With PET-OMat-S (machine-learned potential), we obtain for monoclinic RbAgSeTe2 (space group C2/c, #15) a volume per atom of 35.0 Å3/atom. Calculations on Ir2ZnGe (space group Fm-3m) with SOGGA yield a softest optical mode frequency at q = 0 (negative if unstable) of 144.9 1/cm. Calculations on trigonal KGeSb (space group P3m1, #156) with vdW-DF3-opt2 yield a volume per atom of 31.2 Å3/atom. With LDA, we obtain for tetragonal Sc2GaAlN4 (space group P4/mmm, #123) (under an applied pressure of 4.5 GPa) a theoretical E_g^dir of 0.649 eV. With r2SCAN, we obtain for half-Heusler TiPtGe (space group F-43m) (+2% uniaxial strain along [111]) a cell length a of 5.969 Å, a ρ of 9.863 g/cm3, an avg. NN distance r_NN of 2.576 Å, a d_min(Ge–first shell) of 2.577 Å, a d_max from Ge to its first coordination shell of 2.607 Å and an average lateral strain of -0.537 %. When unstrained TiPtGe (F-43m) is measured, a = 5.935 Å (powder, diffraction). Calculations on 1T-vanadium disulfide (shear strain of +3.38% between the [11-20] and [0001] directions) with optB86b-vdW yield a magnetization M of 0.19 μ_B/atom. Calculations on cubic NiCu (space group Pm-3m, #221) with r2SCAN yield a DOS within ~0.2 eV of E_F of 1.385 states/eV per atom, an avg. Fermi velocity v_F of 2.059 10⁵ m/s, a spin polarisation near the Fermi level of -70.12 % and a maximum local spin moment of 0.235 μ_B. With HSE06, we obtain for monoclinic Au2Ag3 (space group C2/m, #12) a DOS within ~0.2 eV of E_F of 0.224 states/eV per atom. With r2SCAN, we obtain for rhombohedral BTO a cell length a of 5.677 Å, a cell parameter along the c axis of 6.981 Å, a ρ of 5.962 g/cm3, an avg. NN distance r_NN of 2.067 Å, a d_min(Ba–first shell) of 2.781 Å and a d_max from Ba to its first coordination shell of 2.913 Å. In experiments on it, a = 5.657, c = 6.957 Å (diffraction). In experiments on BaTiO3 (perovskite, P4mm), the density is 6.02 g/cm³. Calculations on rhombohedral CaCsSCl (space group R3m, #160) with AFQMC yield a cohesive energy (E_coh) of 3.939 eV atom⁻¹. Calculations on hexagonal TeAsBr (space group P63mc, #186) with MACE-MPA-0+D3(BJ) (machine-learned potential) (remark: without LO-TO splitting) yield a highest-frequency Γ mode without LO–TO splitting of 236 1/cm. Calculations on rhombohedral MgLaPd2 (space group R-3m, #166) with PBEsol yield a softest optical mode frequency at q = 0 (negative if unstable) of 90.53 1/cm, a basal-plane ρ_e-ph at 300 K of 15.15 μΩ-cm, a c-axis electron-phonon resistivity at 300 K of 34.84 μΩ-cm, a λ_ep of 0.312 and an electron mean free path at 300 K of 8.746 nm. With PET-OMAD-S (machine-learned potential), we obtain for rhombohedral InGa3AsBi3 (space group R3m, #160) an elastic stiffness c44 of 13.03 GPa, an isotropic Poisson ratio (VRH) of 0.336, a polycrystalline longitudinal sound velocity of 2.978 km/s, a transverse sound velocity v_t of the polycrystalline aggregate of 1.480 km/s and an elastic-constant Debye temperature T_D of 157.7 K. Calculations on rhombohedral Mg3Pb4S7 (space group R-3m, #166) (uniaxial strain ∥ [0001]: +1.5%) with r2SCAN yield a softest optical mode frequency at q = 0 (negative if unstable) of 29.87 1/cm. Calculations on trigonal La3In2Ga (space group P-3m1, #164) with LDA yield a DOS within ~0.2 eV of E_F of 0.604 states/eV per atom. Calculations on IrPtAl2 (space group Cmme) (on the lattice of IrCuAl2) with HSE12+SOC yield a theoretical band gap E_g of 0.00 eV.